Task: estimate the HSE06 result for Ti3O3N2 (Cmcm).
Answer: calculated band gap 2.78 eV

Task: estimate the GW (G0W0 from r2SCAN) result for Sc4Hf3O12 (P-1).
Answer: calculated band gap 6.71 eV

Measurements on MgSe (zinc blende, F-43m) find a band gap of 4.05 eV (300 K).
Task: estimate the HSE06 result for rock-salt MgSe (Fm-3m).
Answer: calculated band gap 2.67 eV

Task: estimate the HSE06 result for BaAl4Se7 (Pc).
Answer: calculated band gap 3.40 eV

Task: estimate the HSE06 result for YP5 (P21/m).
Answer: calculated band gap 0.70 eV

Task: estimate the HSE06 result for NbCoSn (F-43m).
Answer: calculated band gap 1.44 eV

Task: estimate the HSE06 result for KGe3As3 (Pnma).
Answer: calculated band gap 1.16 eV

Q: What does G0W0 with spin-orbit coupling give for ScSb5O9 (Cm)?
A: The calculated band gap is 3.74 eV.

Task: estimate the HSE06+D3 result for Pb4SnTeS4 (R3m).
Answer: calculated band gap 0.50 eV

Task: estimate the r2SCAN result for LaY2Pt (Pnma) (spin polarisation off).
Answer: calculated band gap 0.00 eV

Task: estimate the HSE06 result for S4N2 (P42nm).
Answer: calculated band gap 2.30 eV

Task: estimate the HSE06 result for Na2H4Te2O7 (P-1).
Answer: calculated band gap 5.02 eV

Q: What does r2SCAN0 give for LiBaP3O9·3H2O (P-1)?
A: The calculated band gap is 8.48 eV.

Task: estimate the r2SCAN+rVV10 result for CaInP (P4/nmm).
Answer: calculated band gap 0.00 eV

Q: What does HSE06 give for SrGaAsO (P63mc)?
A: The calculated band gap is 2.15 eV.

Task: estimate the HSE06 result for Na5AgO4 (C2/m).
Answer: calculated band gap 2.78 eV

When Zn3Ta2O8 (C2/c) is measured, the band gap is 4.5 eV (powder, UV-Vis diffuse reflectance).
Task: estimate the GW (G0W0 from r2SCAN) result for Zn3Ta2O8 (C2/c) (start: r²SCAN).
Answer: calculated band gap 5.82 eV

In the lab, Bi3SbO7 (P-1) shows a band gap of 2.71 eV (powder, UV-vis diffuse reflectance).
Q: What does r2SCANh give for Bi3SbO7 (P-1)?
A: The calculated band gap is 3.60 eV.

Q: What does HSE06 give for Al6C3N2 (R-3m)?
A: The calculated band gap is 0.40 eV.

Task: estimate the HSE06 result for Cu4ZrSe4 (P2/m).
Answer: calculated band gap 0.40 eV

Task: estimate the HSE06 result for CaLu2O4 (Pnma).
Answer: calculated band gap 5.35 eV

Task: estimate the r2SCAN result for AlZrN2 (P4/mmm).
Answer: calculated band gap 0.00 eV

Task: estimate the r2SCAN+rVV10 result for BiSc4Te3 (I4/mmm).
Answer: calculated band gap 0.00 eV

In the lab, SrIr2 (Fd-3m) shows a band gap of 0 eV (Laves, a metal, no gap).
Q: What does r2SCAN give for SrIr2 (Fd-3m)?
A: The calculated band gap is 0.00 eV.